{"compound": "ZrPd3Au2", "space_group": "Cmmm", "system": "-1% isotropic strain within the (001) plane", "method": "LAK", "theoretical energy band gap [eV]": 0.00}
{"compound": "zinc-blende CdSe", "system": "+3% strain applied along the [111] axis", "measured": "unstrained CdSe (zincblende, F-43m): band gap = 1.7 eV (300 K)", "method": "DFT-PBEsol", "theoretical energy band gap [eV]": 0.35}
{"compound": "TaNbAu2", "space_group": "P4/mmm", "method": "HSE12s", "theoretical energy band gap [eV]": 0.00}
{"compound": "BeCdZn2Te4", "space_group": "R3m", "method": "DFT-PBEsol", "theoretical energy band gap [eV]": 1.09}
{"compound": "Hg4STe3", "space_group": "P3m1", "method": "revPBE0", "theoretical energy band gap [eV]": 0.49}
{"compound": "InGaSe2", "space_group": "P3m1", "system": "pressure: 1.5 GPa", "method": "HSE06+D3", "theoretical energy band gap [eV]": 1.27}
{"compound": "Ca2SbI", "space_group": "R-3m", "method": "WC", "theoretical energy band gap [eV]": 1.16}
{"compound": "MgZnO2", "space_group": "Pmmn", "measured": "MgZnO2 (alloy, P63mc): band gap = 4.5 eV (film)", "method": "DFT-PBEsol", "theoretical energy band gap [eV]": 2.32}
{"compound": "BiCuO4", "space_group": "Cmmm", "system": "-0.5% isotropic strain within the (001) plane", "method": "DFT-HSE06", "theoretical energy band gap [eV]": 0.00}
{"compound": "BaPtCd3", "space_group": "I4mm", "method": "DFT (LDA)", "theoretical energy band gap [eV]": 0.00}
{"compound": "Al5P2AsN2", "space_group": "I-4m2", "system": "pressure: 1.5 GPa", "method": "DD-PBE0", "theoretical energy band gap [eV]": 1.91}
{"compound": "Ge7C", "space_group": "Amm2", "method": "HSE12", "theoretical energy band gap [eV]": 0.00}
{"compound": "orthorhombic CsPbBr3", "system": "+1.2% strain applied along the [100] axis", "method": "r2SCANh+SOC", "theoretical energy band gap [eV]": 3.32}
{"compound": "Hg6S2SeTe3", "space_group": "P3m1", "method": "DFT-HSE06", "theoretical energy band gap [eV]": 0.00}
{"compound": "Hf4CN3", "space_group": "Cmmm", "method": "DFT-HSE06", "theoretical energy band gap [eV]": 0.00}
{"compound": "Sr6ZrO8", "space_group": "Fm-3m", "method": "DFT-r2SCAN", "theoretical energy band gap [eV]": 4.29}
{"compound": "Hf2NbV5S12", "space_group": "P1", "system": "+3.6% biaxial strain in the (001) plane, other dimensions held", "method": "DFT-HSE06", "theoretical energy band gap [eV]": 1.31}
{"compound": "ZrHf2SSe5", "space_group": "P3m1", "system": "pressure: 1 GPa", "method": "DFT-HSE06", "theoretical energy band gap [eV]": 1.05}
{"compound": "BaPdRhGe2", "space_group": "I-4m2", "method": "DFT-HSE06", "theoretical energy band gap [eV]": 0.00}
{"compound": "TiNi5Al4", "space_group": "P4/mmm", "system": "keeping the ScNi5Al4 lattice", "method": "DFT-HSE06", "theoretical energy band gap [eV]": 0.00}
{"compound": "CsRbZnSe", "space_group": "F-43m", "system": "on the lattice of CsRbZnTe", "method": "revM11", "theoretical energy band gap [eV]": 6.64}
{"compound": "Pt2Cu2Al", "space_group": "I4/mmm", "method": "DFT-HSE06", "theoretical energy band gap [eV]": 0.00}
{"compound": "BaAu2Sn2", "space_group": "P2_1/m", "method": "DFT-r2SCAN", "theoretical energy band gap [eV]": 0.00}
{"compound": "MgGe2S2Se", "space_group": "Immm", "method": "mTASK", "theoretical energy band gap [eV]": 1.13}
{"compound": "LiMgTlO3", "space_group": "Imm2", "method": "r2SCAN+rVV10", "theoretical energy band gap [eV]": 1.22}
{"compound": "NiRhF6", "space_group": "R-3", "method": "OFR2", "remark": "doubtful: the gap is so narrow that the bands may be crossed or inverted", "theoretical energy band gap [eV]": 0.04}
{"compound": "CaMn3O6", "space_group": "R3", "method": "DFT (LDA)", "theoretical energy band gap [eV]": 0.99}
{"compound": "CsLi2TeBr", "space_group": "I4mm", "method": "LDA (VWN)", "theoretical energy band gap [eV]": 2.38}
{"compound": "AlBAs2", "space_group": "P-4m2", "system": "-0.8% strain applied along the [001] axis", "method": "rMGGAC", "theoretical energy band gap [eV]": 1.38}
{"compound": "InAl2AsSb2", "space_group": "P3m1", "system": "keeping the InGa2AsSb2 lattice", "method": "GW (G0W0 from r2SCAN)", "theoretical energy band gap [eV]": 0.65}
{"compound": "Ga4BAs4Sb", "space_group": "R3m", "method": "OFR2", "theoretical energy band gap [eV]": 0.00}
{"compound": "ScCdSn", "space_group": "Cmcm", "method": "HSEsol", "theoretical energy band gap [eV]": 0.00}